{"formula": "LiLa2C3O9F", "sg": "#187", "xc": "EV93", "me* [mₑ]": 4.10}
{"formula": "Sc4PAsBi2", "sg": "#10", "xc": "HSE06 hybrid DFT", "ΔHf [eV/atom]": -1.22}
{"formula": "CrB-type YGe", "case": "+1.6% (001) biaxial strain", "xc": "r2SCAN meta-GGA", "lattice parameter a [Å]": 4.349, "unit-cell parameter b [Å]": 10.91, "length of lattice vector c [Å]": 3.921, "mass per unit volume [g/cm3]": 5.770, "mean NN distance [Å]": 2.837, "shortest Ge nearest-neighbour distance [Å]": 2.687, "lab value": "YGe (Cmcm): a = 4.262, b = 10.694, c = 3.941 Å (powder, diffraction, on the paper's own axes)"}
{"formula": "tritantalum pentanitride", "sg": "#63", "xc": "optB88-vdW", "average volume per atom [Å³/atom]": 12.8, "lab value": "volume 12.82 Å³/atom (diffraction)"}